DFT results

crystal; symmetry; system; method; remark; result; expt.
Ca2NiAuIn4; Amm2, No. 38; -; v2-sregTM; -; electronic density of states near the Fermi level (within about 0.2 eV) 0.396 states/eV per atom; -
SrCu2Zn; R-3m, No. 166; -; WC; -; "electronic density of states near the Fermi level (within about 0.2 eV) 0.453 states/eV per atom; mean Fermi speed 7.143 10⁵ m/s"; -
Sr2Cu; Pnnm, No. 58; -; WC; -; electronic density of states near the Fermi level (within about 0.2 eV) 0.663 states/eV per atom; -
Ta3Mo5; C2; -; HSE06; -; electronic density of states near the Fermi level (within about 0.2 eV) 0.418 states/eV per atom; -
orthorhombic osmium diboride; -; (001)-plane biaxial strain: +1%; r2SCAN; -; "electronic density of states near the Fermi level (within about 0.2 eV) 0.187 states/eV per atom; Drude plasma energy ħω_p averaged over directions 4.516 eV; product of resistivity and electron mean free path, averaged over directions 16.22 10⁻¹⁶ Ω m²; E_strain 3.839 meV/atom; mean in-plane stress σ∥ (positive = tensile) 6.540 GPa"; -
TaRuN2; Pmma, No. 51; -; r2SCAN; -; electronic density of states near the Fermi level (within about 0.2 eV) 0.526 states/eV per atom; -
Ag2CuSbSe4; I-42m, No. 121; -; PBEsol+D3(BJ); -; electronic density of states near the Fermi level (within about 0.2 eV) 0.268 states/eV per atom; -
Li2CuAs; P63/mmc, No. 194; -; PBEsol; -; electronic density of states near the Fermi level (within about 0.2 eV) 0.085 states/eV per atom; -
D019 Fe3Sn; -; (0001)-plane biaxial strain: +2.4%; SCAN+rVV10; -; "electronic density of states near the Fermi level (within about 0.2 eV) 0.628 states/eV per atom; spin polarisation of the electronic states near the Fermi level -36.06 %; largest single-site spin moment (m_max) 2.709 Bohr magnetons; E_strain 14.42 meV/atom; mean in-plane stress σ∥ (positive = tensile) 5.221 GPa"; unstrained Fe3Sn (P63/mmc): ordered moment 2.27 μB (single crystal, for Fe, 2 K, SQUID saturation magnetisation per Fe)
NaScO2; R-3m, No. 166; at p = 12 GPa; PBEsol+SOC; -; electronic density of states near the Fermi level (within about 0.2 eV) 0.830 states/eV per atom; -
Sc3Ru2Pt; Cmmm, No. 65; at the lattice parameters of Sc3Ru2Ni; HSE06; -; electronic density of states near the Fermi level (within about 0.2 eV) 0.350 states/eV per atom; -
SnSiGe2; P3m1, No. 156; at p = 1.5 GPa; MS2; -; electronic density of states near the Fermi level (within about 0.2 eV) 0.046 states/eV per atom; -
TiCuAl2; Fm-3m, No. 225; -; r2SCAN+D3(BJ)-ATM; -; "electronic density of states near the Fermi level (within about 0.2 eV) 0.755 states/eV per atom; mean Fermi speed 3.074 10⁵ m/s"; -
BaTeSe2; P4mm, No. 99; +2% (001) biaxial strain, out-of-plane dimension fixed; BEEF-vdW; doubtful: the k-points may have missed a band edge, or a crossing of bands; electronic density of states near the Fermi level (within about 0.2 eV) 0.085 states/eV per atom; -
Pt4GeSi; P4mm; -; r2SCAN; -; "electronic density of states near the Fermi level (within about 0.2 eV) 0.208 states/eV per atom; Drude plasma energy ħω_p averaged over directions 3.059 eV; in-plane Drude plasma frequency 3.216 eV; c-axis Drude plasma frequency 2.717 eV; product of resistivity and electron mean free path, averaged over directions 30.67 10⁻¹⁶ Ω m²; in-plane ρ0 × λ (⊥ c) 26.39 10⁻¹⁶ Ω m²"; -
TaW3Rh2; Cmmm; -; rVV10; -; electronic density of states near the Fermi level (within about 0.2 eV) 0.572 states/eV per atom; -
Ag5Zn; Pmmm, No. 47; -; GAM; -; electronic density of states near the Fermi level (within about 0.2 eV) 0.261 states/eV per atom; -
Hf2NiSi2; Immm; -; PBEsol; -; "electronic density of states near the Fermi level (within about 0.2 eV) 0.612 states/eV per atom; Hill shear modulus 111.5 GPa; E_VRH 275.9 GPa; ν_VRH 0.237; aggregate compressional wave velocity VP 5.607 km s⁻¹; S-wave velocity of the polycrystalline material 3.291 km s⁻¹"; -
CaRu2SiGe; I4mm, No. 107; -; optPBE-vdW; -; electronic density of states near the Fermi level (within about 0.2 eV) 0.393 states/eV per atom; -
BaAuPb3; I4mm; -; AM05; -; "electronic density of states near the Fermi level (within about 0.2 eV) 0.372 states/eV per atom; Hill shear modulus 9.61 GPa; E_VRH 26.92 GPa; elastic constant C11 55.59 GPa; elastic constant C12 42.93 GPa; elastic constant C13 37.75 GPa"; -
V2W2CN; I-4m2; on the lattice of Ti2W2CN; LDA; -; electronic density of states near the Fermi level (within about 0.2 eV) 0.700 states/eV per atom; -
ZnCo3Al2; P4/mmm, No. 123; at the lattice parameters of MgCo3Al2; SCAN+rVV10; -; electronic density of states near the Fermi level (within about 0.2 eV) 0.325 states/eV per atom; -
RuCoNiAl3; P4mm, No. 99; +2% (110) biaxial strain, out-of-plane dimension fixed; PBEsol; -; "electronic density of states near the Fermi level (within about 0.2 eV) 0.419 states/eV per atom; E_strain 13.46 meV/atom; mean in-plane stress σ∥ (positive = tensile) 8.444 GPa"; -
Ca2PtZn; Amm2, No. 38; -; r2SCAN+SOC; -; "electronic density of states near the Fermi level (within about 0.2 eV) 0.532 states/eV per atom; mean Fermi speed 4.592 10⁵ m/s"; -